First-principles data

| Formula | Space group | System | Method | Remark | Result | experiment |
|---|---|---|---|---|---|---|
| C15 ZrMo2 | Fd-3m | - | RPBE | - | net spin moment 0.00 μB/atom | - |
| Pb5S2I6 | C2/m | - | vdW-DF3-opt2 | - | E_f -0.61 eV/atom | - |
| Heusler Ru2MnGa | - | - | revTPSS | - | spin contribution to the Mn magnetic moment 2.48 μ_B | - |
| tarapacaite (K2CrO4) | - | - | r2SCAN meta-GGA | - | cohesive energy 4.50 eV/atom | - |
| δ-VN | - | - | vdW-DF-cx | - | elastic constant C33 675 GPa; elastic constant C44 128 GPa; elastic constant C66 128 GPa | VN (Fm-3m): C44 133 GPa (film, line-focus acoustic microscopy) |
| monoclinic MgWO4 | - | single point on the r2SCAN geometry | r2SCAN with independent particles and HSE06's gap, at 589 nm | - | RI 2.15; optical anisotropy Δn 0.110 | refractive index 2.0478 (at 633 nm, middle principal value, prism coupler) |
| Pd2HfIn | Fm-3m | - | DFT (PBEsol) | - | net spin moment 0.00 μB/atom | - |
| orthorhombic Ni2Si | - | - | rVV10 | - | elastic constant C33 318 GPa; elastic constant C44 50.4 GPa; elastic constant C66 64.9 GPa | - |
| CoBr2 | P-3m1 | - | BLYP | it relaxed far from the starting structure | volume 46.2 Å^3/atom | - |
| 2H-SnS2 | P-3m1 | - | HSE06+D3 | - | static dielectric constant κ 13.3 | static permittivity 6.2 (along c) |
| W5B21 (tungsten boride) | P63/m | - | DFT-LDA | - | volume 8.3 Å^3/atom | - |
| Cs2Cd3Te4 (cesium cadmium telluride) | Ibam | structure from r2SCAN with the rVV10 vdW correction | CAM-B3LYP | - | calculated bandgap 4.91 eV | band gap 2.45 eV (single crystal, direct, undoped) |
| pyrite-type NiS2 | - | - | r2SCANh | - | calculated bandgap 1.91 eV | band gap 0.3 eV (vaesite, 300 K, approximate value) |
| hexagonal CrH | P63/mmc | - | LAK | - | volume 8.4 Å^3/atom | - |
| cotunnite-type BaI2 | - | - | r2SCAN-L | - | cell parameter a 8.939 Å; b 5.340 Å; lattice parameter c 10.738 Å | a = 8.922, b = 5.304, c = 10.695 Å (quoted from Brackett et al., on the paper's own axes) |
| crednerite CuMnO2 | - | DFT+U geometry obtained with the r2SCAN functional | G0W0@HSE06 with spin-orbit coupling | - | calculated bandgap 1.95 eV | - |
| B3 AlAs | - | - | r2SCAN0 | of the electrons alone, at long wavelengths | RI 2.75; optical anisotropy Δn 0.000 | refractive index 3.2 (sphalerite, at 540 nm) |
| rutile (TiO2) | - | - | LAK | - | B0 228 GPa | bulk modulus 211 GPa (rutile) |
| wurtzite BeO | P63mc | - | HSE06+D3 | - | static dielectric constant κ 6.7 | static permittivity 6.5 (298 K) |
| A15 Cr3Si | - | - | BLYP | - | net spin moment 0.00 μB/atom | - |
| intermetallic LaNi | Cmcm | - | HSEsol | - | cell parameter a 3.748 Å; b 10.906 Å; lattice parameter c 4.313 Å | a = 3.907, b = 10.81, c = 4.396 Å (on the paper's own axes) |
| inverse spinel MgIn2S4 | Imma | - | HSE06 hybrid DFT | - | cell parameter a 7.652 Å; b 7.566 Å; lattice parameter c 10.709 Å | - |
| cubic Zr3N4 | - | - | DFT (PBEsol) | - | cell parameter a 6.704 Å | a = 6.74 Å (cubic (c-Zr3N4)) |
| BaMn2As2 (barium manganese arsenide) | I4/mmm | - | optB86b-vdW | - | longitudinal wave velocity vl 4.00 km/s; transverse speed of sound 2.33 km/s; ΘD 275 K | Debye temperature 246 K (tetragonal ThCr2Si2-type, calorimetric, low-temperature heat capacity) |
| C54 TiSi2 | - | - | SCAN | - | E_f -0.52 eV/atom | formation enthalpy -171 kJ/mol (solute-solvent drop calorimetry) |
| TbN (terbium nitride) | Fm-3m | - | revPBE | - | modulus of elasticity in shear (isotropic) 116 GPa; E (polycrystalline average) 278 GPa; Poisson's ratio (polycrystalline average) 0.195; elastic constant C11 306 GPa; elastic constant C12 74.9 GPa; elastic constant C13 74.9 GPa | - |
| orthorhombic Ag2CrO4 | - | - | vdW-DF3-opt2 | - | E_f -1.19 eV/atom | formation enthalpy -731.74 kJ/mol (298 K) |
| trigonal Te | P3121 | structure from r2SCAN with the rVV10 vdW correction | HSE06 hybrid DFT | - | calculated direct gap Eg^dir 0.64 eV | band gap 0.33 eV (298 K) |
| B2 HfCo | - | - | PBE+D3 | - | spin contribution to the Hf magnetic moment 0.06 μ_B; spin contribution to the Co magnetic moment 0.90 μ_B | - |
| intermetallic Pt2Al3 | P-3m1 | single point on the r2SCAN geometry | RPA | - | cohesive energy 5.21 eV/atom | - |
| Na2SiO3 | Cmc21 | - | HSE06+D3 | - | cell parameter a 10.398 Å; b 6.001 Å; lattice parameter c 4.739 Å | a = 10.43, b = 6.02, c = 4.81 Å (diffraction, on the paper's own axes) |
| orthorhombic BaBr2 | Pnma | - | revPBE | - | E_f -2.21 eV/atom | formation enthalpy -757.3 kJ/mol (298 K) |